Calculated properties

PBEsol run on thortveitite-type O7Si2Y2 finished: calculated smallest direct gap = 4.837 eV
PBE0 run on monoclinic GaO7ScSi2 (C2) finished: calculated smallest direct gap = 6.844 eV
GW (G0W0 from PBEsol) run on rhombohedral BiSbSe2Te (R3m) finished: calculated smallest direct gap = 0.575 eV; vs experimental value: BiSbSe2Te (alloy, R-3m): band gap 0.16 eV (300 K, onset of infrared transmittance)
HSEsol run on monoclinic NbO5V (Cm), +1.6% biaxial strain in the (001) plane finished: calculated smallest direct gap = 3.210 eV